Simulation summary

* gallium aluminum antimonide GaAl5Sb6 (space group Pm, monoclinic): PBEsol unit-cell parameter a 7.540 angstrom, b-axis length 4.361 angstrom, c 10.66 angstrom, mass per unit volume 4.431 g/cm3, mean nearest-neighbor separation 2.663 angstrom, cell angle beta (conventional cell) 90.06 deg
* wurtzite MgTe (space group P63mc), started as Cmc21: PET-OMat-S (machine-learned potential) E − E_WZ 0.00 meV/atom
* Bi1 Br1 O4 Sc2 (space group P4/mmm, tetragonal): PBEsol cell volume per atom 18 Å^3/atom
* Mg2SnGeO6 (space group R3): PBEsol unit-cell parameter a 5.132 angstrom, c 13.87 angstrom, mass per unit volume 5.289 g/cm3, mean nearest-neighbor separation 1.959 angstrom
* ordered Sn0.25Ge0.75 (space group P6_3mc, hexagonal), +3% uniaxial strain along [0001]: LDA cell volume per atom 26 Å^3/atom
* LiHTa2O6 (space group R3): rSCAN directionally averaged hole effective mass (harmonic mean) 2.200 mₑ
* rubidium tin bromide RbSnBr3 (space group Pm-3m, cubic), -1% biaxial strain in the (111) plane: PBE0 theoretical VBM–CBM gap 2.1 eV
* GeSiCSn (space group P3m1), -2.4% uniaxial strain along [11-20]: PBE density of states within about 0.2 eV of the Fermi energy 0.080 states/eV per atom, strain-induced change in total energy 5.729 meV/atom, σ (uniaxial, tension positive) -3.914 GPa
* In6Al2N7As (space group Cm), +2.25% shear strain between [001] and [010]: PET-OMAD-S (machine-learned potential) strain-induced change in total energy 1.025 meV/atom, tangential stress 0.935 GPa
* tantalum tungsten nitride TaWN2 (space group P3m1, trigonal), +2% uniaxial strain along [0001]: WC theoretical VBM–CBM gap 0.0 eV
* yttrium indium gallium oxide YInGa2O6 (space group Cm, monoclinic): PBE heat of formation -2.1 eV atom⁻¹
* yttrium scandium gallium nitride YScGaN3 (space group P3m1, trigonal), +2% uniaxial strain along [11-20]: PBEsol mean lateral strain ε_lat -0.572 %
* low quartz (SiO2): PBE (remark: without LO-TO splitting) highest phonon wavenumber at q = 0 (without LO–TO splitting) 1137 cm-1 [experiment: highest zone-centre phonon = 1157 cm⁻¹ (1.5 K, infrared reflectivity fit)]
* B2 MnPd: PBEsol (remark: not the ground state; without LO-TO splitting) highest phonon wavenumber at q = 0 (without LO–TO splitting) 210 cm-1
* tin bromide SnBr4 (space group P2_1/c, monoclinic): HSE06@PBE theoretical direct gap E_g,dir 3.688 eV
* B2 NiTi (space group Pm-3m): PBEsol unit-cell parameter a 2.968 angstrom, mass per unit volume 6.770 g/cm3, mean nearest-neighbor separation 2.570 angstrom [experiment: a = 3.015 Å (B2, 298 K), density = 6.45 g/cm³ (austenite, typical value for wire)]
* titanium molybdenum nitride Ti3MoN2 (space group Imm2, orthorhombic): WC density of states within about 0.2 eV of the Fermi energy 0.719 states/eV per atom
* In3Ga3Al2As8 (space group P3m1), -2.4% biaxial strain in the (0001) plane: GFN1-xTB (tight binding) strain-induced change in total energy 10.14 meV/atom, average in-plane stress (tensile positive) -2.887 GPa
* O6 Si2 Sn1 (space group C2, monoclinic): PBEsol cell volume per atom 14 Å^3/atom
* As1 Br1 Ni2 (space group P-4m2, tetragonal): WC min. optical phonon freq. at Γ (imag. as negative) 81.80 cm-1
* ordered In0.75Ga0.25N (space group Pm, monoclinic): SevenNet-0 (machine-learned potential) heat of formation -0.1 eV atom⁻¹
* lanthanum yttrium lutetium oxide LaYLu2O6 (space group P4/mmm, tetragonal), at 1.5 GPa: BLYP theoretical VBM–CBM gap 1.2 eV
* Ba2 Ga1 O6 P1 (space group Pmm2, orthorhombic): PBE cell volume per atom 14 Å^3/atom
* 2H-GaP, +4.5% biaxial strain in the (11-20) plane, other dimensions held: PBEsol min. optical phonon freq. at Γ (imag. as negative) 79.63 cm-1